Simulation summary

ordered Hf0.75Ti0.25N [#166]
functional: DFT (r2SCAN)
bulk modulus: 277 GPa

Ta3Al2Si4 [#5]
functional: DFT (r2SCAN)
bulk modulus: 177 GPa

ZrTiSb [#139]
functional: DFT (r2SCAN)
bulk modulus: 120 GPa

YAlTe3 [#36]
functional: r²SCAN+rVV10
bulk modulus: 26 GPa

Y3Ir [#62]
functional: DFT (r2SCAN)
bulk modulus: 63 GPa

Cd2OTe [#122]
functional: r²SCAN+rVV10
bulk modulus: 69 GPa

åkermanite (Ca2MgSi2O7)
functional: DFT (r2SCAN)
bulk modulus: 97 GPa
measured: bulk modulus = 99 GPa (powder, synchrotron X-ray diffraction below about 1.7 GPa)

Tl3S2 [#6]
functional: r²SCAN+rVV10
bulk modulus: 23 GPa